Calculated properties

CsRbAl2Te4 (C2/c) | r2SCAN+rVV10 | net magnetic moment μ: 0.00 μ_B/atom
K2Sn2O3 (I213), start: r²SCAN | GW (G0W0@r2SCAN) | calculated bandgap energy: 2.61 eV
AlB2-type YB2 | r2SCAN+rVV10 | density: 5.06 g cm⁻³ | decomposition energy (negative if stable): -20 meV per atom | E_coh: 6.30 eV per atom | Fermi-level density of states: 0.29 per eV per atom [lab value: density = 5.07 g/cm³ (AlB2 type, calculated from lattice constants, X-ray density)]
Ni2RuRe3O12 (Cmmm) | r2SCAN meta-GGA | shear modulus: 96 GPa | elastic modulus: 249 GPa
Ca2Zn2As2S (R-3m) | r2SCAN+rVV10 | volume per atom: 21.2 Å³/atom
CsCaGeTe3 (P-31m), (0001) surface | HSE06, as a correction to r2SCAN+rVV10 | ionisation potential at the HSE06 level: 2.76 eV | EA (HSE06, most stable surface): 0.45 eV
NaMo3Te3 (P63/m) | r2SCAN+rVV10 | density: 6.76 g cm⁻³ | decomposition energy (negative if stable): -62 meV per atom | E_coh: 4.29 eV per atom
Sc4V6C9 (Cm), compare: mixture | DFT (PBEsol) | volume calculated with the PBEsol functional: 10.35 Å³/atom | E_form at the PBEsol level: -0.543 eV per atom
GdMgAlO4 (P21/c) | r2SCAN meta-GGA | shear modulus: 104 GPa | elastic modulus: 263 GPa
BaLaAlTiO6 (F-43m) | r2SCAN meta-GGA | density: 6.28 g cm⁻³ | decomposition energy (negative if stable): 54 meV per atom | E_coh: 6.59 eV per atom
VWMnFe3Al2 (R3m) | HSE06 hybrid DFT | calculated E_g^dir: 1.00 eV | calculated E_gap with SO coupling: 0.69 eV
Zn2ScTe4 (C2/m), (001) slab | r2SCAN+rVV10 | surface energy: 0.26 J m-2
La22YThOTe46 (P1), (001) slab | r2SCAN meta-GGA (remark: on the OTe11 side of (001), N next to Th, H to La and O) | NH3 dissociation barrier relative to the adsorbed molecule at the r2SCAN level: 0.40 eV | r2SCAN transition-state energy for NH3 dissociation: -0.76 eV
HgMo3Te3 (P63/m) | BEEF-vdW | formation enthalpy: -0.17 eV per atom
HfRuTe (F-43m) | r2SCAN meta-GGA | formation enthalpy: -0.72 eV per atom
Cu2ThTi2O7 (Pnnm), (112) slab | r2SCAN meta-GGA | surface energy: 1.03 J m-2
Ti2CN (R-3m), neutral N-site vacancy (V(N)), N-rich | r2SCAN meta-GGA | formation energy: 2.80 eV
CsScReIr4Ge2 (P4/mmm) | r2SCAN meta-GGA | maximum magnetic moment on an individual atom: 0.82 Bohr magnetons | saturation magnetisation μ_0M_s: 0.00 T | abs((N_↑ − N_↓)/(N_↑ + N_↓)) at E_F: 0.00 % | energy of the lowest non-ferromagnetic order relative to the ferromagnetic state: -40.7 meV per magnetic atom
CuAlSn2P4 (I-4) | r2SCAN+rVV10 | bulk modulus K: 83 GPa
HfSiAs (Pnma), (101) slab | BEEF-vdW, on RPBE's structures | adsorption energy ΔE_H calculated with the BEEF-vdW functional: -0.55 eV
cubic Ni4N | RPBE (remark: on (100)) | EDL capacitance calculated with the RPBE functional: 19.8 μF/cm² | RPBE potential of zero charge U_PZC: -0.22 V
Co9GeSi2 (Pmmn), (001) surface, slab: large | RPBE | O adsorption energy (RPBE): 0.28 eV
ordered Mg0.2Zn0.8Te (I-4) | r2SCAN meta-GGA | ε_∞ (r2SCAN): 7.13
ScH2I (P21/c) | r2SCAN meta-GGA | bulk modulus K: 17 GPa
ordered BeTe0.5S0.5 (Pna21) | r2SCAN+rVV10 | bulk modulus K: 77 GPa
příbramite (CuSbSe2) | optB86b-vdW | formation enthalpy: -0.13 eV per atom [lab value: formation enthalpy = -98.4 kJ/mol (at 298 K, by electromotive force measurements)]
Sc3Ti13C8 (Pm-3m) | r2SCAN meta-GGA | shear modulus: 92 GPa | elastic modulus: 228 GPa
LaBiAl2O6 (Cmc21), (001) surface | r2SCAN meta-GGA (remark: may be polar) | surface energy: 1.19 J m-2
MnAlB (Cmcm), (010) slab, slab: large | RPBE | H adsorption energy (RPBE): -0.37 eV | N adsorption energy (RPBE): -0.86 eV | hydrogen adsorption energy minus nitrogen adsorption energy calculated with the RPBE functional: 0.49 eV
Li2NiGe (F-43m) | r2SCAN+rVV10 | formation enthalpy: -0.34 eV per atom
Pt5Ga3 (Pbam), (201) surface | r2SCAN meta-GGA | surface energy: 1.23 J m-2
Zr2NiSi4SbTe (P4mm) | r2SCAN meta-GGA | net magnetic moment μ: 0.00 μ_B/atom